First-principles data

* K3RbSe2 [P-4m2, #115]: optPBE-vdW calculated band gap Eg 1.86 eV
* Ag2O3 [Fdd2], -3% biaxial strain in the (100) plane: r²SCAN0 calculated band gap Eg 2.86 eV
* HgTe [Pmmn, #59]: GGA-PBEsol calculated band gap Eg 0.00 eV; vs measured: HgTe (F-43m): band gap = 0 eV (a semimetal, at an unstated temperature)
* K5RbP2 [P3m1, #156], -0.75% isotropic strain within the (0001) plane: HSE06 hybrid DFT calculated band gap Eg 0.76 eV